Computed values

Measurements on NbSiAs (P4/nmm) find a band gap of 0 eV (a metal, no gap). PBEsol+SOC predicts that NbSiAs (P4/nmm, No. 129) has a calculated band gap of 0.00 eV.
DFT-HSE06 gives YCuOS (P4/nmm, No. 129) (pressurized to 5 GPa) a calculated band gap of 2.92 eV.
DD-PBE0 predicts that ScInAl2N4 (C2/m) (+1.6% biaxial strain in the (100) plane) has a calculated band gap of 2.87 eV.
TASK gives Ga₄P₃Sb (Amm2, No. 38) a calculated band gap of 0.97 eV.
DFT-PBEsol gives Cd₄Hg₂Se₂TeS₃ (C2, No. 5) (pressurized to 6 GPa) a calculated band gap of 0.32 eV.
TASK predicts that CaPbSe₂ (P4/mmm, No. 123) has a calculated band gap of 1.57 eV.
HSE03 predicts that TiAs (P6₃/mmc, No. 194) (pressurized to 5 GPa) has a calculated band gap of 0.00 eV.
DFT-HSE06 gives Ca3AlGa2Si2NbO14 (C2) a calculated band gap of 5.42 eV.
DD-r2SCANH predicts that Na₂TlPO₄ (Imm2, No. 44) has a calculated band gap of 6.16 eV.
In experiments on unstrained NiP2 (C2/c), the optical gap is 0.73 eV (300 K, direct). M06-SX gives monoclinic NiP₂ (+3% (010) biaxial strain) (remark: doubtful: the k-points may have missed a band edge, or a crossing of bands) a calculated band gap of 1.34 eV.
BEEF-vdW gives Mo2STe3 (P-3m1) (-3% biaxial strain in the (0001) plane, other dimensions held) (remark: doubtful: so small a gap may close between the k-points) a calculated band gap of 0.02 eV.
r2SCAN+D3(BJ) predicts that BAlAs₂ (Pmm2, No. 25) ((001)-plane biaxial strain: +3%, cell clamped out of plane) has a calculated band gap of 0.60 eV.